Compound & Symmetry & Case & Method & Remark & Work function [eV] & measured \\
\hline
chromium diboride & - & (11-20) slab, ~7 Å thick & r2SCAN & doubtful & 5.6 & - \\
(0001)-oriented Mn1 W3 surface & R-3m & film thickness 5.3 Å & LDA & - & 4.4 & - \\
(100)-oriented P1 Sn1 Sr1 surface & P4/nmm & film thickness 8.6 Å & revPBE & - & 2.9 & - \\
(010)-oriented Al2 Co1 Ni1 surface & Pmc21 & film thickness 9.8 Å & PBEsol & - & 4.2 & - \\
(110)-oriented ordered W0.6Mo0.4 surface & C2/m & film thickness 8.4 Å & PBE+rVV10L & - & 4.3 & - \\
(10-10)-oriented In1 Li4 Na2 Sb1 surface & R-3m & film thickness 5.6 Å & PBEsol & - & 2.9 & - \\
Sc3InN4 & C2/m & (010) surface, 4.9 Å film & PBE & - & 3.9 & - \\
Li2ReCl6 & - & neutral Re vacancy in a sheet, 36-atom cell & PBE & - & 7.1 & - \\
(001)-oriented Li1 O2 Ti1 surface & I41/amd & film thickness 6.3 Å & r2SCAN & doubtful & 2.2 & - \\
NbWS2Se2 & Cm & sheet, 2 layers & PBE+D3(BJ) & doubtful & 5.4 & - \\
(110)-oriented Cu2 Sb2 Sr1 surface & P4/nmm & film thickness 4.5 Å & r2SCAN+SOC & - & 3.9 & - \\
(11-20)-oriented Ag2 Al1 Cu1 surface & P3m1 & film thickness 8.5 Å & PBEsol & - & 4.4 & - \\
Ag1 Mg2 & - & (001) slab, ~10 Å thick, outermost Mg replaced by Li & optB88-vdW & - & 2.8 & - \\
(100)-oriented Au1 Zr2 surface & I4/mmm & film thickness 5.0 Å & PBE & - & 3.7 & - \\
(100)-oriented Au9 Hg1 Sn2 surface & C2 & film thickness 13.1 Å & PBE & - & 4.6 & - \\
(010)-oriented C6 Nb1 Ti2 W3 surface & C2/m & film thickness 13.8 Å & PBE & - & 4.3 & - \\
(100)-oriented ordered Si1.5Ge0.5C surface & I-4m2 & film thickness 9.8 Å & PBE & - & 4.6 & - \\
(010)-oriented FeB-type lanthanum monosilicide surface & - & film thickness 5.9 Å & PBEsol & - & 3.1 & - \\
(001)-oriented Co3 Ir2 surface & Immm & film thickness 12.9 Å & LDA & - & 4.9 & - \\
(110)-oriented Ni3 Pd1 surface & Pmmm & film thickness 8.3 Å & WC & - & 5.0 & - \\
orthorhombic NiGe & Pnma & (001) surface, 8.8 Å film & PBEsol & - & 4.4 & - \\
(10-10)-oriented copper(II) selenide surface & P63/mmc & film thickness 6.7 Å & LDA & - & 5.6 & - \\
bct Sn & I4/mmm & (110) surface, 5.0 Å film & LDA & - & 4.5 & Sn (I41/amd): work function 4.42 eV \\
(010)-oriented C2 Si1 W1 surface & Pmn21 & film thickness 19.9 Å & PBEsol & - & 4.5 & - \\